Computed values

Task: estimate the DFT (PBEsol) result for the zirconium tungsten ruthenium silicide Zr3WRu2Si3 (Amm2, orthorhombic) (ε_biax = +0.5% in the (100) plane).
Answer: density of states within about 0.2 eV of the Fermi energy 0.370 states/eV per atom, strain energy per atom 0.575 meV per atom and average in-plane stress (σxx + σyy)/2 (tensile > 0) 1.492 GPa

Q: What does rVV10 give for Sc2Ge2Te5 (P-3m1) (-3% biaxial strain in the (0001) plane)?
A: The hole eff. mass (directional harmonic avg.) is 0.375 m0, the strain energy per atom is 14.23 meV per atom and the average in-plane stress (σxx + σyy)/2 (tensile > 0) is -2.659 GPa.

Q: What does MACE-MPA-0+D3(BJ) (machine-learned potential) give for rhombohedral MoS2 (ε_biax = +0.75% in the (0001) plane)?
A: The V/N is 17.7 Å3/atom.
As measured, unstrained MoS2 (R3m) has a volume of 17.68 Å³/atom (diffraction).

Q: What does PBE+D3(BJ) give for VTeClBr (Imm2, orthorhombic)?
A: The density of states within about 0.2 eV of the Fermi energy is 0.542 states/eV per atom, the ⟨vF⟩ is 2.621 10⁵ m/s, the spin polarization ratio near the Fermi energy is 83.95 % and the maximum atom-resolved spin moment is 1.816 μB.

Q: What does DFT (PBEsol) give for the Li-Ag compound LiAg3 (I4/mmm, tetragonal)?
A: The V/N is 16.0 Å3/atom.

Q: What does DFT (LDA) give for zuktamrurite (FeP2) (ε_biax = +4.5% in the (001) plane)?
A: The V/N is 13.0 Å3/atom.

Q: What does DFT (PBEsol) give for W2Ag (Cmmm) (remark: doubtful: it includes the strain energy of another functional's geometry)?
A: The E_f is 0.54 eV per atom.

Task: estimate the DFT (PBE) result for rock salt InN (under 10 GPa).
Answer: calculated band-gap energy 0.21 eV
When InN (P63mc) at ambient pressure is measured, the band gap is 0.7 eV (photoluminescence).

Q: What does DFT (PBEsol) give for AgInB2C2 (P-3m1, trigonal) (under 3 GPa)?
A: The V/N is 10.7 Å3/atom.

Task: estimate the DFT (PBEsol) result for GaAl2N3 (P3m1).
Answer: crystal density 4.255 g cm⁻³, mean distance to the closest neighbouring atom 1.901 Å, lattice parameter along the a axis 3.124 Å, unit cell dimension c 7.650 Å and average distance from the Ga site to its 4 nearest neighbors 1.936 Å

Task: estimate the rev-vdW-DF2 result for a two-dimensional structure of ordered Hf0.75Ti0.25Se2 (-0.5% in-plane uniaxial strain perpendicular to the shortest lattice vector).
Answer: ionization potential 5.53 eV

Q: What does DFT (PBEsol) give for Nb2CN (Pmm2) (+2% biaxial strain in the (100) plane)?
A: The calculated band-gap energy is 0.00 eV.

Q: What does PET-OMat-S (machine-learned potential) give for PbCdSnTe3 (Cm)?
A: The E_f is -0.33 eV per atom.

Task: estimate the PBE+D3(BJ) result for perovskite KMgF3.
Answer: Hill-averaged Poisson ratio 0.232, isotropic aggregate VP 6.615 km s⁻¹, polycrystalline shear wave velocity 3.908 km s⁻¹ and Debye temperature from elastic constants 549.9 K
Experimentally, KMgF3 (Pm-3m) has a Poisson's ratio of 0.233 (perovskite, single crystal, 293 K, Hill average of single-crystal constants, ultrasonic pulse), a longitudinal speed of sound of 6.683 km/s (cubic perovskite, 298 K, Hill average of single-crystal elastic constants, ultrasonic pulse), a transverse speed of sound of 3.938 km/s (perovskite, single crystal, 298 K, Hill average of single-crystal constants, ultrasonic pulse) and a Debye temperature of 556.5 K (cubic perovskite, 293 K, from elastic constants, from room-temperature elastic constants, Hill average, ultrasonic pulse).

Task: estimate the r²SCAN+D3(BJ) result for the tungsten tantalum rhenium sulfide W2TaReS8 (P-6m2, hexagonal).
Answer: density of states within about 0.4 eV of the Fermi energy 0.313 states/eV per atom, spin polarization ratio near the Fermi energy 22.27 % and maximum atom-resolved spin moment 0.476 μB

Q: What does GFN1-xTB (tight binding) give for ordered W0.75Mo0.25Se2 (Imm2, orthorhombic)?
A: The V/N is 19.0 Å3/atom.

Q: What does PET-OMAD-S+D3(BJ) (machine-learned potential) give for ordered Ge1.5Si1.5N4 (Pm, monoclinic)?
A: The V/N is 11.3 Å3/atom.

Task: estimate the revPBE+D3(BJ) result for the magnesium tin sulfide MgSnS2 (P4/mmm, tetragonal).
Answer: calculated band-gap energy 0.00 eV

Q: What does DFT (PBEsol) give for Pt6SiGe2 (P-6)?
A: The V/N is 14.9 Å3/atom.

Task: estimate the DFT (PBE) result for the gallium selenide GaSe (P63/mmc, hexagonal) (ε_biax = +1% in the (11-20) plane).
Answer: lattice strain Δd/d0 of the (11-20) planes -0.664 %

Task: estimate the PET-MAD-S 1.6 (machine-learned potential) result for the cadmium mercury zinc sulfide CdHgZnS3 (Imm2, orthorhombic) (strained +6.75% in shear between [001] and [100]).
Answer: strain energy per atom 9.687 meV per atom and shear component of the stress tensor 1.947 GPa

Q: What does MS2 give for InB2As3 (P3m1, trigonal)?
A: The density of states within about 0.2 eV of the Fermi energy is 0.278 states/eV per atom.

Q: What does DFT (r2SCAN) give for RuWO5 (Amm2) (remark: doubtful: it includes the strain energy of another functional's geometry)?
A: The E_f is -1.69 eV per atom.

Q: What does PBE+D3(BJ) give for NaCl-type NaBr?
A: The calculated min. direct gap is 4.280 eV.
When it is measured, the band gap is 7.7 eV (single crystal).

Task: estimate the DFT (PBEsol) result for In2Sb2AlP5 (Cm).
Answer: E_f 0.06 eV per atom

Q: What does GW (G₀W₀@PBE) give for HfO2 (P42/nmc)?
A: The calculated min. direct gap is 6.254 eV.
In the lab, HfO2 (monoclinic, P21/c) shows a smallest direct gap of 5.61 eV (powder, 300 K, diffuse reflectance).

Task: estimate the SevenNet-l3i5 (machine-learned potential) result for the rubidium nickel chloride RbNiCl3 (P63/mmc, hexagonal) (ε_biax = -2.25% in the (0001) plane, all other strains zero).
Answer: strain energy per atom 3.994 meV per atom and average in-plane stress (σxx + σyy)/2 (tensile > 0) -1.179 GPa

Q: What does hybrid DFT (HSE06) give for the lead iron tantalum oxide Pb2FeTaO6 (Fm-3m, cubic) (collinear AFM, moments changing sign from one (001) plane to the next)?
A: The calculated band-gap energy is 2.95 eV.

Q: What does DFT (PBE) give for the gallium aluminum phosphide Ga6AlP7 (R3m, rhombohedral) (under uniaxial strain of +2% in the [11-20] direction) (remark: doubtful)?
A: The effective mass of electrons is 0.30 m0.

Q: What does rev-vdW-DF2 give for AgAuB2C2 (P-3m1)?
A: The crystal density is 8.644 g cm⁻³, the mean distance to the closest neighbouring atom is 1.970 Å, the lattice parameter along the a axis is 2.757 Å, the unit cell dimension c is 10.23 Å and the average distance from the Ag site to its 12 nearest neighbors is 2.706 Å.

Task: estimate the rev-vdW-DF2 result for B6N5As (R32, rhombohedral) (under 3 GPa).
Answer: V/N 9.5 Å3/atom

Task: estimate the DFT (LDA) result for alpha-MoO3 (Pnma) (+2% uniaxial strain along [100]).
Answer: V/N 12.1 Å3/atom
Measurements on unstrained MoO3 (Pnma) find a volume of 12.69 Å³/atom (diffraction).